TbTiTaN4 [Pnma] | r2SCAN meta-GGA | cell volume per atom: 12.3 A^3/atom
Cu8Si25 [R-3m], spin-paired calculation | r2SCAN meta-GGA | cell volume per atom: 17.6 A^3/atom
(101)-oriented Ag2BeSiO4 surface [I-4] | r2SCAN meta-GGA (remark: may be polar) | γ_surf: 0.87 J/m^2
MnPdPt [Pmmm] | r2SCAN meta-GGA | G: 75 GPa | Young's modulus (Y): 198 GPa
Sc6MnNi [Aea2] | r2SCAN meta-GGA | largest atomic magnetic moment: 3.46 Bohr magnetons | saturation magnetic polarisation J_s: 0.00 T | absolute value of the spin polarization at E_F: 0.00 % | energy gain of the FM state over the most stable alternative spin configuration: -28 meV per magnetic atom
NdRu2O5 [Pnma] | r2SCAN meta-GGA (remark: 4f moments left out; the magnetic order is undecided) | largest atomic magnetic moment: 0.34 Bohr magnetons | energy gain of the FM state over the most stable alternative spin configuration: 0.0 meV per magnetic atom
Mg3VO4 [P4/mmm] | r2SCAN+U | spin-spiral energy gain over the lowest collinear state: 0.0 meV per magnetic atom | canting angle from collinear alignment of the spin spiral's closest spins that rotate relative to each other: 0.00 degrees | twist rate of the spin spiral: 0 ° per nm
inverse Heusler Ti2FeAl | r2SCAN meta-GGA | cell volume per atom: 14.9 A^3/atom
CoRh3Bi8 [P1] | r2SCAN+rVV10 | enthalpy of formation: -0.12 eV atom⁻¹
Hg2Se [P-3m1], start: HSE06 | G0W0@HSE06 with spin-orbit coupling | G0W0 class margin: 0.05 eV
Fe2CoSi [P4/nmm] | r2SCAN meta-GGA | largest atomic magnetic moment: 2.79 Bohr magnetons | saturation magnetic polarisation J_s: 1.52 T | absolute value of the spin polarization at E_F: 26 % | energy gain of the FM state over the most stable alternative spin configuration: 112 meV per magnetic atom; vs experiment: Fe2CoSi (F-43m): saturation moment per atom = 1.3 μB (polycrystal, 1.8 K, SQUID magnetometry)
NiFeVO5 [C2/c] | r2SCAN+U | G: 64 GPa | Young's modulus (Y): 167 GPa
Cs2UO4 [I4/mmm] | HSE06 hybrid DFT | cell volume per atom: 20.9 A^3/atom
IrV2O7 [Pnma] | r2SCAN+rVV10 | total magnetic moment per atom: 0.00 μB per atom
CdZn3Si4As8 [P-4], light: 638, lifetime: 1, gap: HSE06, bands: semilocal, shift: 0.16 | AMSET (on r2SCAN's bands) (remark: with an input set by hand) | electron mobility in the cell: 829.2 cm² V⁻¹ s⁻¹ | hole mobility (μ_h) of the cell's absorber: 411.5 cm² V⁻¹ s⁻¹
CdZn2TeSe2 [Cc] | HSE06 hybrid DFT | theoretical min. direct gap: 1.89 eV
NiPd2Cu [P4/mmm] | r2SCAN meta-GGA | bulk modulus B: 181 GPa
Sr4CoN3 [P4_2/mmc] | r2SCAN meta-GGA | enthalpy of formation: -0.65 eV atom⁻¹
K6OSe2 [Cmce] | r2SCAN meta-GGA | cell volume per atom: 31.2 A^3/atom
Sc2FePt [Fm-3m], double counting: fixed, bands: pbesol, kelvin: 600 | PBEsol+DMFT at 600 K with a fixed double counting | smaller of the magnetic-ion shares of the valence and conduction band edge states in DMFT, taken as 0 when no gap exists or a wide band sets it: 0.00 %
Li2P4S11 [C2] | r2SCAN meta-GGA | mass density: 2.07 g/cc | E_coh per atom: 3.37 eV atom⁻¹
Zn2TeSe [P-4m2] | r2SCAN+rVV10 | cell volume per atom: 25.3 A^3/atom
Ni2Mo3Cl14 [P1] | r2SCAN+U+rVV10 | G: 12 GPa | Young's modulus (Y): 31 GPa
Pt2MoO7 [P-1], (001) surface | r2SCAN meta-GGA | work function φ: 6.99 eV